Simulation summary

TlIn2F7 (space group Cmmm), (100) surface
functional: r²SCAN+rVV10
surface energy: 0.5 J/m²

B10Hf4PbTi2Tl (space group Pmn2_1, No. 31)
functional: DFT (r2SCAN)
volume: 12 Å³ per atom

MgZn2-type Al2Hf(11-22) surface
functional: DFT (r2SCAN)
surface energy: 1.8 J/m²

Fe5Co4Si (space group R-3m)
functional: DFT (r2SCAN)
density: 8.05 g/cm³
energy above competing phases: 11 meV/atom
cohesive energy: 4.95 eV/atom
states at Fermi level: 0.20 per eV per atom

InN3SnZn (space group Cc, No. 9)
functional: hybrid DFT (HSE06)
calculated least direct gap: 1.06 eV
calculated band gap with spin-orbit coupling: 1.06 eV

Rh2SnZr(112) surface (space group I4/mmm, No. 139)
functional: DFT (r2SCAN)
work function: 4.0 eV

Hf3Ti3C2N3 (space group Cm), dilute Cu solute
functional: DFT (r2SCAN)
heat of solution of Cu: 2.55 eV
heat of solution of Cu at saturation: 2.66 eV
change of volume by one atom of Cu: 9.6 Å³
excess of the heat at saturation over that from the element: 0.11 eV

BiNiZr (space group F-43m, No. 216), point defect V_Zr^0
functional: DFT (r2SCAN)
change of the net moment by a vacancy: 0.00 μB

Bi2Cs4O5 (space group P-1, No. 2)
functional: hybrid DFT (HSE06)
calculated least direct gap: 3.67 eV

KN8NaSr2Ta2Ti2 (space group P4/nmm, No. 129)
functional: DFT (r2SCAN)
mean surface energy of the equilibrium shape: 0.60 J/m²
share of the equilibrium shape on its main form of face: 67 %
flatness of the equilibrium shape: 3.81
elongation of the equilibrium shape: 1
sphericity of the equilibrium shape: 0.67
formation energy of a 5 nm particle: -1.196 eV per atom

Ca3Al2Hf2SiO12 (space group I41/acd)
functional: PBEsol ΔSCF, scaled to measurement
estimated energy of Ce³⁺'s lowest 4f-5d absorption: 2.94 eV

CsNiPd3Te2 (space group Amm2, No. 38)
functional: DFT (r2SCAN)
shear modulus: 16 GPa
Young's modulus: 42 GPa